When Al<sub>2</sub>P<sub>2</sub>SZn (Cmc2<sub>1</sub>, #36) is calculated with HSEsol, the computed minimum direct band gap is 2.41 eV, the D<sub>calc</sub> is 2.96 g/cc and the decomposition energy (negative if stable) is 36 meV per atom.

When Br<sub>6</sub>Cs<sub>2</sub>NaSb (Fm-3m, #225) is calculated with HSE06, the computed minimum direct band gap is 3.41 eV and the computed band gap including spin-orbit coupling is 3.08 eV.

When FInRa<sub>2</sub>Sb<sub>2</sub> (P4<sub>2</sub>/mcm, #132) is calculated with r2SCAN+rVV10, the computed minimum direct band gap is 1.29 eV.

When CrGaO<sub>6</sub>V<sub>2</sub> (R3, #146) is calculated with HSE06, the computed minimum direct band gap is 3.03 eV, the D<sub>calc</sub> is 5.38 g/cc and the decomposition energy (negative if stable) is 29 meV per atom.

When iron orthovanadate-II is calculated with HSE06, the computed minimum direct band gap is 3.40 eV, the D<sub>calc</sub> is 3.96 g/cc and the decomposition energy (negative if stable) is 23 meV per atom. In experiments on FeVO4 (P-1), the density is 3.68 g/cm³. In experiments on FeVO4 (phase I, P-1), the band gap is 2.1 eV.

When B<sub>6</sub>Ba<sub>7</sub>O<sub>18</sub>Zr (R-3, #148) is calculated with HSE06, the computed minimum direct band gap is 5.86 eV.

When As<sub>2</sub>MgSn (P-4m2, #115) is calculated with HSE06, the computed minimum direct band gap is 0.64 eV and the computed band gap including spin-orbit coupling is 0.54 eV.

We ran HSE06 on CdO<sub>3</sub>Tl<sub>4</sub> (R-3m, #166) and found that its computed minimum direct band gap is 1.36 eV.

When Zn<sub>3</sub>(BO<sub>3</sub>)<sub>2</sub> (trizinc diborate) (P-1, #2) is calculated with HSE06, the computed minimum direct band gap is 4.84 eV, the D<sub>calc</sub> is 4.08 g/cc and the decomposition energy (negative if stable) is 15 meV per atom.

When Al<sub>2</sub>BaHfO<sub>6</sub> (C2/c, #15) is calculated with HSE06, the computed minimum direct band gap is 6.42 eV.

We ran HSE06 on Ba3SrC6 (P21) and found that its computed minimum direct band gap is 1.44 eV and its computed band gap including spin-orbit coupling is 1.41 eV.

When Ga2(CN2)3 (R-3c) is calculated with HSE06, the computed minimum direct band gap is 3.09 eV and the computed band gap including spin-orbit coupling is 3.06 eV.

When LuWO4 (P2/c) is calculated with r2SCAN+U, the computed minimum direct band gap is 1.60 eV and the computed band gap including spin-orbit coupling is 1.53 eV.

When AsLi<sub>2</sub>O<sub>6</sub>Sb (R3, #146) is calculated with HSE06, the computed minimum direct band gap is 5.45 eV.

We ran HSE06 on ZnGa2SiN4 (Pmn21) and found that its computed minimum direct band gap is 4.18 eV and its computed band gap including spin-orbit coupling is 4.13 eV.

We ran HSE06 on CrMgO<sub>4</sub>V (Imma, #74) and found that its computed minimum direct band gap is 3.00 eV.

We ran HSE06 on CsPmO2 (P63/mmc) (remark: 4f levels left out) and found that its computed minimum direct band gap is 4.34 eV and its computed band gap including spin-orbit coupling is 4.22 eV.

When As<sub>2</sub>CsGaLiRb (Pbcm, #57) is calculated with HSE06+D3, the computed minimum direct band gap is 1.47 eV, the computed band gap including spin-orbit coupling is 1.40 eV, the D<sub>calc</sub> is 4.81 g/cc and the decomposition energy (negative if stable) is 0 meV per atom.

When Lu4Sn3O12 (P-1) is calculated with HSE06, the computed minimum direct band gap is 4.46 eV, the computed band gap including spin-orbit coupling is 4.37 eV, the D<sub>calc</sub> is 8.64 g/cc and the decomposition energy (negative if stable) is 12 meV per atom.

We ran HSE06+D3 on BaCuO<sub>3</sub>ScSrTe (P4/nmm, #129) and found that its computed minimum direct band gap is 2.37 eV, its computed band gap including spin-orbit coupling is 2.15 eV, its D<sub>calc</sub> is 6.13 g/cc and its decomposition energy (negative if stable) is -4 meV per atom.

We ran HSE06 on rambergite (manganous sulfide) and found that its computed minimum direct band gap is 3.99 eV.

When Na<sub>2</sub>Se<sub>5</sub>Si<sub>2</sub> (Cmcm, #63) is calculated with HSE06, the computed minimum direct band gap is 3.54 eV and the computed band gap including spin-orbit coupling is 3.46 eV.

When Na<sub>6</sub>O<sub>8</sub>V (P2<sub>1</sub>/m, #11) is calculated with HSE06, the computed minimum direct band gap is 1.13 eV, the D<sub>calc</sub> is 2.46 g/cc and the decomposition energy (negative if stable) is 65 meV per atom.

We ran HSE06 on KN<sub>2</sub>Ta (P4/nmm, #129) and found that its computed minimum direct band gap is 1.04 eV and its computed band gap including spin-orbit coupling is 0.93 eV. As measured, KN2Ta (Pbca) has a band gap of 2.5 eV (powder, diffuse reflectance).